Calculated properties

crystal; space group; case; functional; remark; result; observed
ordered Ta₀.₂₅Nb₀.₇₅S₂; P2/m; (001) biaxial strain, ε = -0.75%; PBEsol; -; "maximum first-shell bond length around niobium 2.498 Å; strain perpendicular to the (001) plane 0.734 %"; -
double perovskite Ba₂LuNbO₆; -; -; r²SCAN; -; average volume per atom 14.8 Å³/atom; -
ordered In₀.₅Ga₀.₅P; P3m1; -; GW (G0W0 from PBEsol); -; calculated min. direct gap 1.352 eV; In0.5Ga0.5P (alloy, F-43m): band gap 1.9 eV (295 K)
CuO₆SbSr₂; Fm3̄m; +2% [001] uniaxial strain; PBE+U; -; "density of states N(E) averaged over approximately EF ± 0.2 eV 0.237 states/eV per atom; largest local magnetic moment (spin contribution) 0.000 Bohr magnetons"; -
CsLuO₆Ti₂; Amm2; P = 4.5 GPa; HSE06; -; calculated VBM–CBM gap 3.78 eV; -
Heusler Co₂FeSi; -; -; PBE; -; magnetic moment 1.36 μB/atom; saturation moment per atom 1.492 μB (L2_1 Heusler, 5 K, SQUID magnetometry)
MgO₆Sn₅; Cm; -; PBE+D3; doubtful: it includes the strain energy of another functional's geometry; heat of formation -1.47 eV per atom; -
Ge₃Si₂Sn; I4̄m2; (001) biaxial strain, ε = +1.5%; PET-OMAD-S (machine-learned potential); -; average volume per atom 23.8 Å³/atom; -
GeSiO4; P21; at 6 GPa; PBEsol; -; "a-axis lattice constant 4.672 Å; b lattice parameter 4.672 Å; cell length c 6.517 Å; density ρ 3.845 g/cc; ⟨dNN⟩ 1.664 Å; shortest Si–X distance (X in the first shell) 1.619 Å"; -
ordered PtPdGe₀.₅Si₁.₅; Pm; +1.5% [001] uniaxial strain; PBEsol; -; "density of states N(E) averaged over approximately EF ± 0.4 eV 0.268 states/eV per atom; strain-induced change in total energy 1.677 meV per atom; uniaxial stress (+ tensile, − compressive) 2.391 GPa"; -
ordered VS₀.₅Se₁.₅; P3m1; -; PBE+D3(BJ); -; "density of states N(E) averaged over approximately EF ± 0.2 eV 0.403 states/eV per atom; spin polarization near EF -27.90 %; largest local magnetic moment (spin contribution) 0.810 Bohr magnetons"; -
O₄SiTi; Cmmm; -; r²SCAN; -; bulk modulus 269 GPa; -
SnPb3SSe2Te; Fmm2; -; HSE06; doubtful: it includes the strain energy of another functional's geometry; configurational energy (Pmmm ordering taken as zero) 9.258 meV per atom; -
ordered Cd₀.₆Hg₀.₄Se; I4̄m2; (110) biaxial strain, ε = -1.2%; PBEsol; -; average volume per atom 28.4 Å³/atom; -
ordered Rb₀.₅Li₀.₅Se; P6₃/mmc; -; PET-OMat-S (machine-learned potential); -; lowest zone-center optical phonon frequency (negative if imaginary) -126.3 cm^-1; -
antiperovskite CCo₃Zn; -; -; PBE; -; magnetic moment 0.21 μB/atom; -